According to r2SCAN+rVV10, PbLiKCl₆ [P312] has an average volume per atom of 28.0 Å^3/atom. According to r2SCAN meta-GGA, Hf₂ScMgN₄ [Imma] (remark: metallic, and in good metals electrons carry most of the heat) has a bulk-to-shear modulus ratio of 1.31, a longitudinal wave velocity of 7.13 km/s, a transverse wave speed c_T of 4.39 km/s, an average acoustic velocity of 4.84 km/s, a Θ_D of 642 K and an amorphous limit of the lattice thermal conductivity of 1.8 W m-1 K-1. At the r2SCAN meta-GGA level, tetragonal RuNb shows an incompressibility of 249 GPa. According to r2SCAN meta-GGA, La₈Ge₅Se [I4̄] has a per-atom electron population of the occupied La(5d) states of 2.0, a lanthanum 5d band centre (filled states only, Fermi level at zero) of -2.07 eV, a per-atom electron population of the occupied La(4f) states of 0.1, a lanthanum 4f band centre (filled states only, Fermi level at zero) of -1.44 eV, a per-atom electron population of the occupied Ge(4s) states of 1.4 and a germanium 4s band centre (filled states only, Fermi level at zero) of -7.83 eV. According to HSE06 hybrid DFT, C₁₈H₁₀ClN₃O₃ [P1̄] has a theoretical E_gap of 3.63 eV. According to r2SCAN + spin-orbit coupling, YTlBr₄ [C2/m] has a band gap E_g including spin-orbit coupling (r2SCAN) of 2.93 eV. At the r2SCAN meta-GGA level, Li2TiGeO5 [P4/nmm] shows an average Bader charge of Li of 0.91 e, an average Bader charge of Ti of 2.29 e, an average Bader charge of Ge of 2.48 e and an average Bader charge of O of -1.32 e. At the r2SCAN+rVV10 level, C8H7EuO9S [P-1] shows a m_dh* of 11 m₀, an effective density of states for holes at T = 300 K of 9.1e+20 cm⁻³, a VB1–VB2 splitting in the spin channel of the VBM of 0.00 eV and an E_VBM − E_VBM(opposite spin) of 0.09 eV. At the r2SCAN meta-GGA level, KBS₄O₁₄ [Cc] shows a C44 of 6.9 GPa, a C55 of 5.2 GPa, a C66 of 8.7 GPa, a C15 of 0.3 GPa, a C25 of -0.7 GPa and a C35 of 0.0 GPa. According to r2SCAN meta-GGA, Al₃IrSc₃Ge₂ [P6̄2m] has an average volume per atom of 17.4 Å^3/atom. At the r2SCAN meta-GGA level, Sc₄ZnN₃ [P6₃/mmc] shows a reflectivity for light of wavelength 450 nm of 26 %, a reflectivity for light of wavelength 550 nm of 22 %, a reflectivity for light of wavelength 633 nm of 25 % and a reflectivity for light of wavelength 650 nm of 33 %. At the r2SCAN meta-GGA level, AlAuZr [P6̄2m] shows a Zr 4d partial density of states at the Fermi level per eV per Zr atom of 0.57, an Au 5d partial density of states at the Fermi level per eV per Au atom of 0.090 and an Al 3p partial density of states at the Fermi level per eV per Al atom of 0.10. According to r2SCAN meta-GGA, In₃Pt₁₂Ti [P4/mmm] has a ⟨ε_2^inter⟩ (800–2500 nm) of 37. According to r2SCAN+rVV10, La3BiPN [P21/m] has a principal component of the electric field gradient at the nitrogen site of -1.36 ×10²¹ V/m², an EFG asymmetry (N) of 0.24, a modulus of the nitrogen nuclear quadrupole coupling e²Qq/h of 0.674 MHz and a highest-frequency N NQR line of 0.546 MHz. At the r2SCAN meta-GGA level, FeNa₃Se₃ [P2₁/c] shows a VB1–VB2 splitting in the spin channel of the VBM of 0.01 eV. At the HSE06 hybrid DFT level, Np₄EuN₅ [R3̄m] shows a theoretical E_gap of 0.00 eV. According to r2SCAN meta-GGA, OsMnPb₂O₈ [Cmmm] has a density of states at the Fermi energy including spin-orbit interaction of 0.16 per eV per atom. According to r2SCAN meta-GGA, Ru₆Mo₂B [Fm3̄m] has an ω_p of 5.58 eV, a root mean square (RMS) electron velocity on the Fermi surface of 5.71 ×10⁵ m/s and a resistivity–mean free path product (ρλ) of 9.71 ×10⁻¹⁶ Ω m². At the r2SCAN meta-GGA level, Pd₈Ge₂Sb [C2/m] shows an interband part of Im ε(ω) at a photon energy of 3 eV of 10 and an interband part of Im ε(ω) at a photon energy of 5 eV of 6.4. According to r2SCAN shifted to the HSE06 gap, MgLi₆Br₂Cl₆ [Fm3̄m] has a direct absorption edge (α = 10 μm⁻¹) of 7.89 eV, a 589 nm absorption coefficient due to k-conserving transitions of 0.00 per μm and a η_max of an ideal 0.5 μm thick solar cell (direct transitions only) of 0.0 %. At the r2SCAN+rVV10 level, rock-salt mercury polonide shows an average volume per atom of 29.8 Å^3/atom. In experiments on it, the volume is 30.52 Å³/atom (diffraction). According to r2SCAN+rVV10, ordered CsTe₀.₅S₀.₅ [Pnma] has an average Bader charge of Cs of 0.76 e, an average Bader charge of Te of -0.47 e and an average Bader charge of S of -1.04 e. At the r2SCAN meta-GGA level, SnIr₃Mg₂ [P3̄m1] shows a density of electronic states at ε_F of 0.19 per eV per atom. According to r2SCAN meta-GGA, Hf₁₅SiO₃₂ [P1] has a theoretical band gap with SOC of 4.74 eV.